Crystal; Space group; System; Method; Remark; Result; measured
MgV3N; #221; -; TPSS; doubtful; formation enthalpy -0.33 eV atom⁻¹; -
La2Pt3Hg3; #38; (001) biaxial strain, ε = -1.6%; PET-OMAD-S (machine-learned potential); -; "strain-induced change in total energy 4.401 meV/atom; direction-averaged in-plane stress σ_ip (positive for tension) -1.962 GPa"; -
ZrNb5C4; P3m1; -; PET-OMAD-S (machine-learned potential); -; formation enthalpy -0.48 eV atom⁻¹; -
AuAgNi2In; #160; -; MACE-MPA-0 (machine-learned potential); without LO-TO splitting; highest optical phonon frequency at Γ 205 cm-1; -
Ti2Ni4AlGa; #123; -; PET-OMat-S (machine-learned potential); -; "modulus of rigidity (Hill average) 44.76 GPa; Hill Young's modulus E_H 122.7 GPa; C11 242.2 GPa; C12 93.30 GPa; C13 147.9 GPa; C33 168.0 GPa"; -
La2HfRh4Sn3; #115; -; PBEsol; -; formation enthalpy -0.78 eV atom⁻¹; -
TiWCSi; #160; (0001) biaxial strain, ε = -2.4%; PBEsol; -; theoretical electronic band gap 0.00 eV; -
Al7NP6; #119; -; HSE06; -; theoretical electronic band gap 2.21 eV; -
Ta5CoRu5Pt; #44; [010]–[001] shear strain: +6.75%; PBEsol; -; "density of states within about 0.4 eV of the Fermi energy 0.758 states/eV per atom; strain-induced change in total energy 22.81 meV/atom; shear component of the stress tensor 7.399 GPa"; -
InTe (indium(II) telluride); -; nanosheet, using the InSe cell parameters; LDA; -; ionization potential 4.89 eV; -
Sn2STe; #38; -; HSE06; doubtful: it includes the strain energy of another functional's geometry; formation enthalpy -0.25 eV atom⁻¹; -
Sr2Ca2MgCdP4; #8; under uniaxial strain of +1% in the [100] direction; GLLB-SC; -; theoretical electronic band gap 2.51 eV; -
Mg2Cd5S5Se2; Cm; -; PBEsol; -; average volume per atom 25.0 Å³ per atom; -
Ti4GaSn; #187; +1% (0001) biaxial strain, out-of-plane dimension fixed; MS-PBEl; -; "density of states within about 0.2 eV of the Fermi energy 0.979 states/eV per atom; strain-induced change in total energy 3.417 meV/atom; direction-averaged in-plane stress σ_ip (positive for tension) 3.293 GPa"; -
Ba2CdSeO6; #225; -; r2SCAN; -; formation enthalpy -1.95 eV atom⁻¹; -
SrAg4Zn; #187; (0001) biaxial strain, ε = +3%; WC; -; theoretical electronic band gap 0.00 eV; -
Lu2Si2O7 (lutetium disilicate); #227; -; MACE-MPA-0 (machine-learned potential); -; "modulus of rigidity (Hill average) 119.8 GPa; Hill Young's modulus E_H 305.1 GPa; C11 429.6 GPa; C12 121.3 GPa; C44 101.1 GPa; polycrystalline Poisson's ratio ν (Hill average) 0.273"; Lu2Si2O7 (beta (type C), C2/m): Young's modulus = 198 GPa (ceramic, 300 K, nanoindentation)
Fe3PtNi2; #156; -; r2SCAN; -; average volume per atom 12.4 Å³ per atom; -
Ag2Al2S2TeSe; #1; P1 site ordering, fraction of unlike pairs = 58%; HSE06; -; "crystallographic density D_x 4.581 g/cm^3; mean NN distance 2.393 angstrom; a-axis length 7.109 angstrom; cell length b 7.246 angstrom; length of lattice vector c 8.101 angstrom"; -
Cd2NF; #141; -; EV93; -; theoretical electronic band gap 0.00 eV; Cd2NF (alloy, Fm-3m): optical gap = 2.48 eV (298 K, UV-vis diffuse reflectance)
SiSb4Te7; P-3m1; -; optB88-vdW; -; average volume per atom 33.0 Å³ per atom; -
cubic ZrO2; Fm-3m; -; rigid-ion Morse (force field); -; average volume per atom 11.0 Å³ per atom; volume = 11.34 Å³/atom (diffraction)
PbAg2GeO4; #23; at p = 4 GPa; r2SCAN; -; orientationally averaged effective hole mass (harmonic average) 0.891 mₑ; -
C12H8AgN5Se3; #5; -; vdW-DF; doubtful: it includes the strain energy of another functional's geometry; formation enthalpy 0.18 eV atom⁻¹; -